| compound | space group | case | functional | remark | result | experimental value |
|---|---|---|---|---|---|---|
| WLuN₃ | Pm | - | PET-MAD-S 1.6 (machine-learned potential) | without LO-TO splitting | highest phonon wavenumber at q = 0 (without LO–TO splitting) 883 cm⁻¹ | - |
| Ni₄Sc₂BCSi₂ | Amm2 | - | DFT-PBEsol | - | Debye temperature derived from elastic moduli 574.0 K | - |
| Pb₃SnSSe₃ | Pmm2 | - | PET-OMat-S (machine-learned potential) | - | K_0 41 GPa | - |
| CuKC₂ | P4/mmm | - | DFT-PBEsol | - | lowest q = 0 optical phonon frequency ν_opt (minus sign if imaginary) 60.36 cm⁻¹; mean electronic dielectric constant ε_∞ 3.979; n_avg (long-wavelength limit, mean over directions) 1.995 | - |
| Sr2RuGa | R3m | at 1.5 GPa | DFT-HSE06 | - | lowest q = 0 optical phonon frequency ν_opt (minus sign if imaginary) 74.70 cm⁻¹ | - |
| GaCuZn₄As | P4/mmm | - | DFT-PBEsol | - | DOS within ~0.2 eV of E_F 0.317 states/eV per atom | - |
| NbCo₂Si₂ | I4/mmm | lattice parameters set to Co₂HfSi₂ values | PET-OMat-S (machine-learned potential) | - | lowest q = 0 optical phonon frequency ν_opt (minus sign if imaginary) 119.2 cm⁻¹ | - |
| Sn₂ZnLa₃ | P4/mmm | - | DFT-PBEsol | - | mean atomic volume 27.5 Å³/atom | - |
| PdHf | Cmcm | - | DFT-r2SCAN | - | DOS within ~0.2 eV of E_F 0.578 states/eV per atom; mean carrier speed at the Fermi energy 3.425 10⁵ m/s; ħω_p (directional average) 3.586 eV; ρ_0λ averaged over transport directions 16.96 10⁻¹⁶ Ω m² | - |
| NbCsCl₆ | R3̄ | - | PET-MAD-S 1.6 (machine-learned potential) | - | G_Hill 6.56 GPa; Young's modulus E in the Hill approximation 16.52 GPa; second-order elastic constant C11 20.30 GPa; second-order elastic constant C12 6.57 GPa; second-order elastic constant C13 5.55 GPa; second-order elastic constant C33 27.61 GPa | - |
| IrTi₂ | I4/mmm | - | DFT-HSE06 | - | lowest q = 0 optical phonon frequency ν_opt (minus sign if imaginary) 180.0 cm⁻¹ | - |
| ScSeF | P4/nmm | - | DFT-PBEsol | - | theoretical direct band gap 0.352 eV | - |
| CuCs₅Sb₂ | R3̄m | - | DFT-PBEsol | doubtful | mean electronic dielectric constant ε_∞ 7.523; n_avg (long-wavelength limit, mean over directions) 2.743 | - |
| AgNiCaSi₂ | I4̄m2 | - | DFT-HSE06 | - | K_0 98 GPa | - |
| Ni₂GeSb | P6̄m2 | - | BLYP | doubtful | DOS within ~0.2 eV of E_F 0.615 states/eV per atom | - |
| Cd4BeSeTe4 | I-4m2 | - | SOGGA | - | theoretical direct band gap 0.820 eV | - |
| Ga₃In₂P₄As | Imm2 | - | PET-OMat-S+D3(BJ) (machine-learned potential) | - | G_Hill 38.12 GPa; Young's modulus E in the Hill approximation 96.75 GPa; maximum zone-centre vibrational frequency of the computational cell 369.2 cm⁻¹; Voigt-Reuss-Hill Poisson ratio ν_VRH 0.269; H_V (empirical estimate) 5.756 GPa; longitudinal sound velocity v_l (polycrystalline) 5.085 km s⁻¹ | - |
| SnAuPd₄ | C2/m | +0.75% uniaxial deformation along [001] | DFT-r2SCAN | - | mean atomic volume 16.1 Å³/atom | - |
| AuCuRuV | Pmmm | - | WC | doubtful | mean carrier speed at the Fermi energy 2.840 10⁵ m/s | - |
| TiSc | P6̄m2 | (1,1) superlattice | PBEsol+DMFT | - | largest long-lived d-shell local moment in the paramagnetic state 0.255 μ_B; largest instantaneous d-shell magnetic moment 1.695 μ_B; quasiparticle mass enhancement factor m*/m_b 1.142 | - |
| CsBaIrH6 | F-43m | - | DFT-r2SCAN | - | electron effective mass 1.11 m_0 | - |
| PbLu₂F₂ | R3̄m | - | r²SCAN+D3(BJ) | - | E_f -2.10 eV per atom | - |
| VF₅ | Cc | external pressure of 1.5 GPa | HSE06+D3(BJ) | - | theoretical direct band gap 5.453 eV | - |
| Si-III | - | +0.5% biaxial strain parallel to (111) | HSEsol | - | total energy per atom referenced to zero strain 0.537 meV atom⁻¹; mean biaxial stress (tension positive) 1.035 GPa | - |
| WMo2 | P4/nmm | on the lattice of TaMo2 | DFT-r2SCAN | - | ρλ product along [001] 7.856 10⁻¹⁶ Ω m² | - |
| hexagonal-diamond Ge | - | initially hexagonal diamond | r²SCAN-L | - | mean atomic volume 23.5 Å³/atom | Ge (Fd-3m): volume = 22.63 Å³/atom (diffraction) |
| AlCuNiSc | F4̄3m | - | DFT-HSE06 | - | DOS within ~0.2 eV of E_F 0.451 states/eV per atom; mean carrier speed at the Fermi energy 5.783 10⁵ m/s; G_Hill 44.89 GPa; Young's modulus E in the Hill approximation 120.0 GPa; second-order elastic constant C11 174.6 GPa; second-order elastic constant C12 95.78 GPa | - |
| Ir₂C | Pnnm | - | AM05 | - | DOS within ~0.2 eV of E_F 0.502 states/eV per atom | - |
| Mg₇Ca | P6̄m2 | - | DFT-PBEsol | - | DOS within ~0.4 eV of E_F 0.507 states/eV per atom; G_Hill 12.82 GPa; Young's modulus E in the Hill approximation 34.10 GPa; maximum zone-centre vibrational frequency of the computational cell 243.7 cm⁻¹; Voigt-Reuss-Hill Poisson ratio ν_VRH 0.330; longitudinal sound velocity v_l (polycrystalline) 5.327 km s⁻¹ | - |
| Sn₃As₂Se₆ | P3̄ | - | DFT-r2SCAN | - | mean atomic volume 28.5 Å³/atom | - |
| In₆As₂Se₃S | C2 | - | DFT (LDA) | - | theoretical E_g 0.00 eV | - |
| Au2CdSnS4 | I-42m | - | DFT (LDA) | - | mean atomic volume 23.0 Å³/atom | - |